DFT results

Crystal; Space group; System; measured; Method; Remark; Result
zinc-blende GaAs; F-43m; -; volume 22.59 Å³/atom (diffraction); DFT (LDA); -; cell volume per atom 22 Å3/atom
ordered Zr0.5Ti0.5N(010) surface; Pmmn; thickness t = 4.5 Å; -; optB86b-vdW; -; E_vac − E_F 3.0 eV
CdSn5O6; Pmm2; F_O defect (site 1 of 4), substituted fraction x = 1/12; -; r²SCAN+D3(BJ); -; electronic DOS in a window of about ±0.4 eV centered on the Fermi energy 0.093 states/eV per atom
A15 Ta3Sb; -; -; volume 18.24 Å³/atom (diffraction); SevenNet-l3i5 (machine-learned potential); -; cell volume per atom 19 Å3/atom
calcite-type FeCO3; -; B_C defect, x_B = 25%; -; DFT (r2SCAN); -; "electronic DOS in a window of about ±0.4 eV centered on the Fermi energy 0.499 states/eV per atom; near-E_F spin polarization -100 %; total magnetization of the cell 17 μ_B; maximum spin magnetic moment on a single atom 3.917 μ_B"
Si3GeSn2; P1; Sn_Si^{×} defect (site 4 of 6), 24-atom supercell; -; DFT (PBEsol); -; "average outward displacement of the defect's nearest neighbors 0.151 Å; maximum host-atom displacement Δr_max 0.192 Å"
Na6AuCuO4; Cmmm; neutral Na vacancy (site 2 of 4), 48-atom cell, from the pure elements; -; DFT (PBE); -; formation energy 2.4 eV
TlBiSe2(11-20) surface; R-3m; thickness t = 8.6 Å; -; DFT (PBE); -; calculated E_g 1.2 eV
ordered Mg0.75Zn0.25O(11-20) surface; P3m1; thickness t = 4.9 Å; -; DFT (PBE); -; IP 5.3 eV
Ni2Cu3(001) surface; C2/m; thickness t = 10.6 Å; -; DFT (PBEsol); -; E_vac − E_F 4.8 eV
beta-PbO; -; isolated sheet, layer count 2; -; DFT (LDA); -; electron band mass 0.32 m_e
Pd3P2S8; P-3m1; isolated sheet, layer count 2; -; r²SCAN+D3(BJ); -; EA 4.7 eV
NiFe; C2; (100) surface, 8.1 Å film; -; DFT (PBEsol); -; "nearest-neighbor distance averaged over all atoms 2.424 Å; film thickness measured between the outermost atomic centers 6.176 Å; shortest interatomic distance 2.403 Å"
ScCuS2(11-20) surface; P3m1; thickness t = 7.4 Å; -; DFT (PBEsol); -; IP 5.0 eV
alpha-WB; I4_1/amd; Ta_W defect, x_Ta = 12.5%; -; DFT (PBE); -; electronic DOS in a window of about ±0.4 eV centered on the Fermi energy 0.303 states/eV per atom
SnSSe; P-3m1; -; a = 3.708 Å (hexagonal, single crystal, first of two samples); PBE+D3(BJ); -; "lattice constant a 3.749 Å; c-axis lattice parameter 11.79 Å"
Co3Ni2Si10; C2/m; (100) surface, 10.8 Å film; -; DFT (r2SCAN); doubtful: it includes the strain energy of another functional's geometry; surface formation energy 2.1 J m⁻²
ordered InTe0.5Se0.5; R3m; isolated sheet, layer count 2; -; DFT (LDA); doubtful; EA 5.1 eV
PtPdNi2SiGe3; Pm; -; -; SCAN; doubtful: it includes the strain energy of another functional's geometry; formation energy referenced to the Pm phases of PtPdNi2Si4 and PtPdNi2Ge4 11.19 meV atom⁻¹
Si; P-1; C_Si defect (site 4 of 4), substituted fraction x = 1/32; -; SevenNet-0 (machine-learned potential); -; substitution energy 1.3 eV
Sb2S3; R-3m; isolated sheet, layer count 2; -; PBE+D3(BJ); -; "nearest-neighbor distance averaged over all atoms 2.702 Å; distance between the outermost atomic planes 15.60 Å; average spacing between neighboring layers 9.101 Å"
hexagonal Na3Bi; P6_3/mmc; Va_Na^{×} defect (9-fold site), 24-atom supercell; -; revPBE; doubtful: the moment doesn't fit the electron count, so bands are partly filled on this k-mesh; "total magnetization of the cell 0.549 μ_B; maximum spin magnetic moment on a single atom 0.127 μ_B"
rock-salt PbTe; Fm-3m; Va_Pb^{×} defect, 32-atom simulation cell, Te-rich chemical potentials; -; MACE-MPA-0 (machine-learned potential); -; formation energy 0.8 eV
Mg5ZnO6; C2/m; N_O defect (next to 5 Mg and 1 Zn), substituted fraction x = 1/12; -; DFT (PBEsol); doubtful: it includes the strain energy of another functional's geometry; substitution energy 5.4 eV
CoAuCu2Sn4; P3m1; In_Sn defect (next to 3 Co and 3 Cu), x_In = 6.25%; -; DFT (PBE); -; electronic DOS in a window of about ±0.4 eV centered on the Fermi energy 0.509 states/eV per atom
wurtzite BP; P63mc; (10-10) surface, 5.5 Å film; BP (F-43m): smallest direct gap 4.25 eV (film, photo- and electroreflectance); HSE06+D3(BJ); -; calculated direct gap E_g,dir 2.538 eV
ordered PbTe0.25S0.25Se0.5(110) surface; P4mm; thickness t = 12.3 Å; -; hybrid DFT (HSE06); -; IP 4.7 eV
NiPS3; C2/m; isolated sheet, layer count 2; NiPS3 (C2/m): ionisation energy 6.2 eV (UV photoelectron spectroscopy); r²SCAN+rVV10; not the ground state; IP 5.6 eV
ordered Ge0.25Si0.75O2; Cmmm; Sb_Si defect (site 2 of 2), substituted fraction x = 1/6; -; DFT (r2SCAN); -; "calculated largest energy gap near the Fermi level 2.639 eV; calculated energy of the lowest unoccupied state relative to the highest occupied state 0.000 eV"
ordered Cd0.5Hg0.5Se0.25Te0.75(11-20) surface; R3m; thickness t = 11.6 Å; -; RPBE; -; EA 4.3 eV
Nb2O5; -; neutral O vacancy (site 4 of 5) in a sheet, 28-atom cell; -; hybrid DFT (HSE06); doubtful; total magnetization of the cell 2 μ_B
Hf3Zr3CN5; Cm; Va_Hf^{×} defect (site 1 of 3), 36-atom supercell; -; MS2; -; electronic DOS in a window of about ±0.4 eV centered on the Fermi energy 0.276 states/eV per atom